Simulation summary

r2SCAN+rVV10 run on scheelite-type SrMoO4 (I41/a) finished: density ρ = 4.77 g/cm3, ΔE vs. competing phases = -247 meV atom⁻¹, cohesive energy = 6.03 eV/atom; vs measured: density = 4.662 g/cm³ (298 K)
PBEsol, with faces that a learned potential relaxed and DFT didn't run on KZnF3 (P63/mmc) finished: E_form of a 5 nm particle from MLFF-relaxed slabs not re-relaxed in DFT = -2.475 eV/atom
r2SCAN+rVV10 run on Sn2SeS (P21/m) finished: density ρ = 5.59 g/cm3, ΔE vs. competing phases = 4 meV atom⁻¹, cohesive energy = 3.67 eV/atom
r2SCAN+rVV10 run on Pb6Bi3Nb5Se19 (Amm2) finished: ΔE_f = -0.78 eV/atom
r2SCAN meta-GGA run on Gd4NiGe3O13 (P63) finished: volume per atom = 12.6 Å3/atom
r2SCAN+rVV10 run on Zr15Ag2Hg2Sb (P42/m) finished: ΔE_f = -0.21 eV/atom
HSE06 hybrid DFT run on MnTaW6Se16 (Amm2) finished: calculated energy gap = 0.61 eV
r2SCAN+rVV10 run on BaSi (Cmcm) finished: ΔE_f = -0.56 eV/atom; vs measured: formation enthalpy = -100.2 kJ/mol (powder, Knudsen effusion vapour pressures)